DFT results

1. Ti$_{3}$Zr$_{3}$C$_{2}$N$_{4}$ in Pmm2, no. 25: rVV10 D(E) averaged from about 0.4 eV below to about 0.4 eV above E$_{F}$ 0.349 states/eV per atom
2. Al$_{3}$AgNiCo in I4/mmm, no. 139, I4/mmm order with 100% unlike pairs: DFT (r2SCAN) volume per atom 13 Å³/atom
3. Zn$_{6}$Zr$_{3}$HfSc$_{2}$ in I4mm, no. 107, -1% biaxial strain in the (001) plane: DFT (r2SCAN) D(E) averaged from about 0.4 eV below to about 0.4 eV above E$_{F}$ 0.663 states/eV per atom, E$_{strain}$ 0.670 meV/atom, average in-plane stress (tensile positive) -0.727 GPa
4. Sn$_{3}$Pd$_{8}$ in C2/m, no. 12, +1.5% uniaxial strain along [100]: DFT (r2SCAN) volume per atom 16 Å³/atom
5. CdZrO$_{3}$ (cadmium zirconate) in R$\bar{3}$c, no. 167: HSE06+BSE BSE refractive index at 589 nm 2.261
6. Sn2ZrS4Te2 in P-3m1, at 4 GPa: OFR2 D(E) averaged from about 0.2 eV below to about 0.2 eV above E$_{F}$ 0.276 states/eV per atom
7. tetragonal copper cadmium germanium selenide, -4.5% biaxial strain in the (100) plane, other dimensions held: DFT (r2SCAN) theoretical energy band gap 0.4 eV [observed: unstrained Cu2CdGeSe4 (tetragonal stannite, I-42m): band gap 1.2 eV (single crystal, 300 K, optical absorption)]
8. Hf$_{3}$WS$_{4}$Se$_{4}$ in Cm, no. 8, Cm order with 33% unlike pairs: PET-MAD-S 1.6 (machine-learned potential) volume per atom 23 Å³/atom
9. antifluorite Rb2O in Fm-3m, at 1 GPa: DSH+SOC theoretical direct gap E$_{g}$,dir 5.183 eV
10. BiPd$_{9}$Fe$_{2}$ in I4/mmm, no. 139, I4/mmm order with 67% unlike pairs: SevenNet-l3i5 (machine-learned potential) (remark: not the ground state) volume per atom 16 Å³/atom
11. Cs$_{2}$SiF$_{6}$ (cesium fluorosilicate) in Fm$\bar{3}$m, no. 225: hybrid DFT (HSE06) volume per atom 20 Å³/atom [observed: volume 19.52 Å³/atom (diffraction)]
12. GaNiMg in I4mm, no. 107: DFT-PBEsol mass density 5.891 g/cc, average nearest-neighbor distance 2.531 Å, cell parameter a 3.074 Å, c lattice constant 9.108 Å, Ni-site bond length averaged over the 14 nearest neighbours 2.806 Å
13. ReMoS$_{4}$ in P$\bar{6}$m2, no. 187: vdW-DF-cx net magnetization 0.1 μB/atom
14. Mn3Sn2 in Pnma, -0.75% biaxial strain in the (001) plane: DFT (r2SCAN) D(E) averaged from about 0.4 eV below to about 0.4 eV above E$_{F}$ 0.625 states/eV per atom, spin polarization P close to the Fermi level -30.18 %, maximum spin magnetic moment on a single atom 3.291 μB [observed: unstrained Mn3Sn2 (Pnma): ordered moment 3 μB (powder, for Mn, neutron diffraction at low temperature)]
15. OsF2I2 in Cmmm: vdW-DF2 maximum spin magnetic moment on a single atom 1.354 μB
16. SnInLa$_{4}$Ge$_{4}$ in P4/m, no. 83: optPBE-vdW (remark: doubtful) D(E) averaged from about 0.2 eV below to about 0.2 eV above E$_{F}$ 0.495 states/eV per atom
17. Al$_{4}$InBAs$_{6}$ in P3m1, no. 156: PET-MAD-S 1.6 (machine-learned potential) (remark: without LO-TO splitting) highest phonon wavenumber at q = 0 (without LO–TO splitting) 624 cm^-1
18. C14H12N2S4 in P-1, at 2 GPa: DD-r2SCANH theoretical direct gap E$_{g}$,dir 2.126 eV
19. W5V3 in Cmmm: v2-sregTM (remark: doubtful) D(E) averaged from about 0.2 eV below to about 0.2 eV above E$_{F}$ 0.619 states/eV per atom
20. TiGeO$_{4}$ in P$\bar{4}$m2, no. 115, on the lattice of HfGeO4: SCAN (remark: doubtful) hole eff. mass (directional harmonic avg.) 1.254 m₀
21. CdZn$_{2}$Y$_{2}$ in P4/mbm, no. 127: DFT-PBEsol bulk modulus B$_{0}$ 69 GPa
22. RhLiK$_{2}$F$_{6}$ in Fm$\bar{3}$m, no. 225: MGGAC theoretical energy band gap 3.3 eV
23. CuAuPd$_{6}$ in P4/mmm, no. 123, -1.2% uniaxial strain along [001]: DFT (LDA) (remark: doubtful) D(E) averaged from about 0.2 eV below to about 0.2 eV above E$_{F}$ 1.056 states/eV per atom
24. ZrSn2PtSe8 in P2/m, at 4 GPa: HSE06+D3 cell parameter a 5.779 Å, cell length b 7.317 Å, c lattice constant 6.486 Å, mass density 6.996 g/cc, average nearest-neighbor distance 2.568 Å, smallest first-neighbour distance of selenium 2.480 Å
25. Y2W in I4/mmm, at 4 GPa: hybrid DFT (HSE06) (remark: without LO-TO splitting) highest phonon wavenumber at q = 0 (without LO–TO splitting) 187 cm^-1
26. Li$_{5}$AsO$_{5}$ in C2/m, no. 12: DFT-PBEsol (remark: doubtful) hole eff. mass (directional harmonic avg.) 1.826 m₀
27. NiPt$_{2}$Zr$_{3}$Ge$_{3}$ in P3m1, no. 156, on the lattice of Ti3Pt2NiGe3: r2SCAN-L theoretical energy band gap 1.0 eV
28. GaVO$_{4}$ (gallium vanadate) in Pnc2, no. 30, on the lattice of GaNbO4: DFT (r2SCAN) hole eff. mass (directional harmonic avg.) 1.909 m₀
29. CrPbF$_{6}$ in R$\bar{3}$m, no. 166: SevenNet-0 (machine-learned potential) C$_{11}$ 67.35 GPa, C$_{12}$ 65.41 GPa, C$_{13}$ 37.81 GPa, C$_{33}$ 86.53 GPa, C$_{44}$ 4.70 GPa
30. LiCu$_{2}$Sc$_{3}$ in P4/mmm, no. 123: PET-OMAD-S (machine-learned potential) (remark: without LO-TO splitting) highest phonon wavenumber at q = 0 (without LO–TO splitting) 351 cm^-1
31. Sc$_{4}$Cu$_{4}$Se$_{7}$S in Imm2, no. 44: PET-MAD-S 1.6 (machine-learned potential) lowest zone-center optical phonon frequency (negative if imaginary) 20.88 cm^-1
32. Rh5AgP in P4/mmm: DFT-PBEsol D(E) averaged from about 0.2 eV below to about 0.2 eV above E$_{F}$ 1.061 states/eV per atom